Computed values

Within SCAN+rVV10, CuGa3As2Te2 (P-4m2) is found to have a volume of 24.6 Å³/atom.
AgLaOSe (P4/nmm) (uniaxial strain ∥ [001]: -1%) was studied in r2SCAN meta-GGA (remark: without LO-TO splitting), where its highest zone-center phonon equals 435 cm-1.
ordered Ba<sub>0.5</sub>Sr<sub>0.5</sub>As (P-6m2) was studied in GGA-PBEsol, where its volume equals 32.6 Å³/atom.
Within GGA-PBEsol, Ga<sub>6</sub>CdZn<sub>2</sub>W<sub>3</sub> (Fmmm) is found to have a density of states within about 0.4 eV of the Fermi level of 0.183 states/eV per atom, a shear modulus (Hill average) of 93.96 GPa, a Young's modulus (Hill average) of 235.8 GPa, a Poisson's ratio (Hill average) of 0.255, a longitudinal speed of sound in a polycrystal of 5.045 km/s and a transverse speed of sound in a polycrystal of 2.894 km/s.
Within OFR2, Ga<sub>3</sub>InP<sub>3</sub>As (R3m) is found to have a formation energy of -0.37 eV/atom.
Within SevenNet-0 (machine-learned potential), In<sub>3</sub>Pd<sub>2</sub>Ni (P-3m1) (remark: without LO-TO splitting) is found to have a highest zone-center phonon of 150 cm-1.
Zn<sub>2</sub>Hg<sub>2</sub>CdTe<sub>5</sub> (I-4m2) was studied in GGA-PBEsol (remark: doubtful: the gap is so narrow that the bands may be inverted), where its hole mass (harmonic mean over directions) equals 0.062 m_e.
Within HSE06+D3(BJ), Zr2SiPTe2 (P-4m2) is found to have a lowest optical phonon at the zone centre (negative if imaginary) of 77.02 cm⁻¹.
Cd<sub>3</sub>MnSe<sub>4</sub> (P-42m) was studied in r2SCAN meta-GGA, where its electron effective mass equals 0.15 m_e.
ZnCo<sub>2</sub>Y<sub>3</sub> (P4/mmm) was studied in r2SCAN meta-GGA, where its lattice constant a equals 3.425 Å, its lattice constant c equals 10.57 Å, its density equals 6.026 g/cm³ and its mean distance to the nearest neighbour equals 2.949 Å.
Sn<sub>2</sub>Li<sub>4</sub>Se<sub>3</sub>STe<sub>2</sub> (P1) was studied in GGA-PBEsol, where its formation energy equals -0.74 eV/atom.
RuNi2Cu (P-6m2) (-1.5% uniaxial strain along [1-100]) was studied in r2SCAN meta-GGA, where its resistivity at 300 K equals 9.6 μΩ cm.
ZnCd<sub>3</sub>Se<sub>3</sub>Te (Cm) (uniaxial [100] strain of +1.5%, laterally clamped) was studied in MACE-MPA-0 (machine-learned potential), where its energy relative to the unstrained cell equals 1.383 meV/atom and its uniaxial stress, positive in tension equals 0.976 GPa.
Within AM05, NiZnNbTa (P4mm) is found to have a volume of 14.6 Å³/atom.
Au<sub>2</sub>B (Pnnm) was studied in BLYP, where its volume equals 16.9 Å³/atom.
In the lab, MnAlF5 (phase not stated) shows an ordered moment of 4.05 μB (for Mn, 1.2 K). MnAlF5 (Immm) was studied in mTASK, where its largest spin moment on one atom equals 4.753 μB.
Within HSE06 hybrid DFT, ZnSiN<sub>2</sub> (zinc silicon nitride) (P3m1) (at 9 GPa) is found to have a calculated band gap of 2.32 eV.
As measured, CaTe (Fm-3m) has a volume of 31.93 Å³/atom (diffraction). Within DFT-LDA, CaTe (calcium monotelluride) (P6<sub>3</sub>/mmc) is found to have a volume of 30.6 Å³/atom.
Zn<sub>2</sub>NaKSb<sub>2</sub> (P-3m1) was studied in r2SCAN meta-GGA, where its hole mass (harmonic mean over directions) equals 0.141 m_e.
Within GFN1-xTB (tight binding), BN (Fmm2) (+2.25% shear strain between [001] and [100]) is found to have an energy relative to the unstrained cell of 4.382 meV/atom and a shear stress of 6.717 GPa.
Sc2PBi (P63/mmc) was studied in r2SCAN meta-GGA, where its lattice constant a equals 3.925 Å, its lattice constant c equals 13.57 Å, its density equals 6.052 g/cm³, its mean distance to the nearest neighbour equals 2.758 Å, its shortest distance from Bi to its first shell of neighbours equals 3.000 Å and its longest distance from Bi to its first shell of neighbours equals 3.000 Å.
Within vdW-DF2, half-Heusler CoZrSb (F-43m) is found to have a volume of 20.3 Å³/atom.
Within r2SCAN meta-GGA, Y2IrCuC (P4/mmm) is found to have a calculated band gap of 0.00 eV.
AuAg<sub>2</sub>Na<sub>3</sub>F<sub>6</sub> (C2/m) was studied in r2SCAN+D3(BJ)-ATM, where its calculated smallest direct gap equals 2.403 eV.